DFT results

orthorhombic BiGaNi2 (Pmn21), uniaxial strain ∥ [001]: +0.75% by DFT-PBE -> D(E) averaged from about 0.2 eV below to about 0.2 eV above E_F 0.613 states/eV per atom, E_strained − E_unstrained 0.270 meV atom⁻¹, σ_uniaxial (tensile > 0) 0.530 GPa
orthorhombic Cd2HgSeTe2 (Imm2) by PET-MAD-S 1.6+D3(BJ) (machine-learned potential) -> VRH shear modulus G 10.92 GPa, VRH Young's modulus 30.20 GPa, ν_VRH 0.383, longitudinal wave speed c_L in a polycrystal 2.986 km/s, transverse sound velocity v_t of the polycrystalline aggregate 1.302 km/s, θ_D from elastic constants 137.0 K
orthorhombic Zr3NbN4 (Cmmm), under +2.25% shear between [001] and [100] by LAK -> D(E) averaged from about 0.2 eV below to about 0.2 eV above E_F 0.392 states/eV per atom, E_strained − E_unstrained 4.197 meV atom⁻¹, shearing stress (τ) 4.916 GPa
monoclinic Au6AgRbS4 (Cm), uniaxial strain ∥ [010]: -1% by DFT-PBE -> lattice constant a 17.27 Å, unit cell dimension b 4.448 Å, lattice parameter c 8.675 Å, theoretical density 7.492 g/cm³, ⟨d_NN⟩ 2.450 Å, shortest bond length from Ag to its first coordination sphere 2.485 Å
wurtzite AlSb (P63mc), +1.5% biaxial strain in the (0001) plane, other dimensions held by DFT-PBEsol (remark: doubtful) -> static ε_r 13.4; vs observed: unstrained AlSb (F-43m): static permittivity 12.04
orthorhombic palladium disulfide (Pbca), biaxially strained by +0.8% in the (010) plane by PBE+D3(BJ) -> D(E) averaged from about 0.4 eV below to about 0.4 eV above E_F 0.192 states/eV per atom, E_strained − E_unstrained 0.924 meV atom⁻¹, ⟨σ_∥⟩ (tension positive) 1.135 GPa
monoclinic Sn4Cu2AuCo (P2/m), under biaxial strain of -3% in the (001) plane, other dimensions fixed by DFT-PBEsol -> theoretical bandgap 0.00 eV
hexagonal Ni3Pd3GeSi2 (P-6) by PET-OMat-S (machine-learned potential) -> VRH shear modulus G 57.96 GPa, VRH Young's modulus 156.4 GPa, elastic modulus C11 244.4 GPa, elastic modulus C12 134.0 GPa, elastic modulus C13 150.7 GPa, elastic modulus C33 198.1 GPa
orthorhombic palladium monogermanide (Pmma) by PBEsol+SOC -> D(E) averaged from about 0.2 eV below to about 0.2 eV above E_F 0.361 states/eV per atom
indium monophosphide, uniaxial strain ∥ [111]: +1% by GFN1-xTB (tight binding) (remark: without LO-TO splitting) -> highest phonon wavenumber at q = 0 (without LO–TO splitting) 331 cm⁻¹; vs observed: unstrained InP (zinc blende (B3), F-43m): highest zone-centre phonon 306.9 cm⁻¹ (confocal micro-Raman)
WGeSi (Cm), -3% uniaxial strain along [010] by DFT (r2SCAN) -> D(E) averaged from about 0.4 eV below to about 0.4 eV above E_F 0.171 states/eV per atom, E_strained − E_unstrained 15.48 meV atom⁻¹, σ_uniaxial (tensile > 0) -11.39 GPa
Sr3HfTi2O9 (P4/mmm) by MACE-MPA-0 (machine-learned potential) -> atomic volume 12.9 Å3/atom
cubic elemental antimony (Pm-3m), at 6 gigapascals by PBE+D3(BJ) -> atomic volume 26.4 Å3/atom; vs observed: Sb (Pm-3m) at ambient pressure: volume 31.55 Å³/atom (diffraction)
GeSi2O6 (C2) by rigid-ion Morse (force field) -> atomic volume 13.7 Å3/atom
cubic Fe4ZrSr (F-43m), at 12 gigapascals by DFT-PBE -> maximum spin magnetic moment on a single atom 1.885 Bohr magnetons
rhombohedral AlB5N6 (R32) by PBE+D4 -> harmonic mean of the directional hole effective masses 0.980 m_e
rhombohedral AlInO3 (R32), biaxially strained by +1.6% in the (11-20) plane by DFT-PBE -> theoretical bandgap 2.43 eV
orthorhombic thallium monochloride (Cmcm), under biaxial strain of +1% in the (100) plane, other dimensions fixed by DFT-PBEsol -> harmonic mean of the directional hole effective masses 0.475 m_e, E_strained − E_unstrained 0.674 meV atom⁻¹, ⟨σ_∥⟩ (tension positive) 0.462 GPa; vs observed: unstrained TlCl (Pm-3m): hole mass 0.58 m_e (along [100], polaron mass, X point, parallel to 100, cyclotron resonance)
trigonal manganous bromide (P-3m1) by DFT (LDA) (remark: not the ground state) -> magnetic moment 1.67 μB per atom
cubic AlCsS2 (Fd-3m) by DFT-PBEsol -> VRH shear modulus G 11.70 GPa, VRH Young's modulus 31.97 GPa, elastic modulus C11 45.67 GPa, elastic modulus C12 36.77 GPa, elastic modulus C44 21.85 GPa
trigonal ReWS3Se (P3m1) by r2SCAN+rVV10 (remark: doubtful: it includes the strain energy of another functional's geometry) -> ΔE_f -0.60 eV/atom
monoclinic GaB2N2As (Cm), biaxially strained by +1.2% in the (001) plane by optB88-vdW -> theoretical bandgap 0.69 eV
Ba2HfZrO6 (Fm-3m), +1% biaxial strain in the (001) plane, other dimensions held by DFT-PBEsol -> ⟨d_NN⟩ 2.264 Å, shortest bond length from Zr to its first coordination sphere 2.096 Å, d_max from Zr to its first coordination shell 2.118 Å
orthorhombic scandium orthotantalate (Cmc21) by DFT-PBE (remark: doubtful: it includes the strain energy of another functional's geometry) -> ΔE_f -3.15 eV/atom